Simulation summary

crystal, symmetry, case, theory, cell volume per atom [Å^3/atom], measured
RuSi₂, Fm-3m, -, LAK, 15.2, -
half-Heusler TiCoSb, F-43m, -, PET-MAD-S 1.6+D3(BJ) (machine-learned potential), 16.3, -
Ni₂GeSi, Pmn2₁, "ε_[100] = +2%, uniaxial", GGA-PBE, 13.0, -
KScZr₂O₆, Amm2, -, r²SCAN, 14.1, -
AlCu, P-6m2, -, GGA-PBE, 13.8, AlCu (C2/m): volume 14.03 Å³/atom (diffraction)
NaLiTa₂O₆, Amm2, -, GGA-PBE, 12.6, -
AgAl, R-3m, "ε_[1-100] = -2%, uniaxial", MACE-MPA-0 (machine-learned potential), 16.8, -
BaSrHfSnO₆, F-43m, -, GGA-PBE, 14.4, -
Y₄CdAs₄S, R3m, "ε_[0001] = -1%, uniaxial", GGA-PBE, 32.5, -
Li2Ag3FeF8, R-3m, -, PBE+U, 13.8, -
Lu₂InGaO₆, P-6m2, -, GGA-PBE, 13.1, -
Hf3SnO8, P2/m, -, MACE-MPA-0 (machine-learned potential), 12.7, -
HfW₂N₃, I4/mmm, -, GGA-PBE, 11.0, -
hcp Ni, P63/mmc, -, DFT-LDA, 10.0, "Ni (Fm-3m): volume 10.94 Å³/atom (293 K, diffraction)"
La₂BiAlO₆, P-6m2, -, GGA-PBE, 16.1, -
Hf₂CoRu₃Si₄, C222, -, PET-OMat-S (machine-learned potential), 15.0, -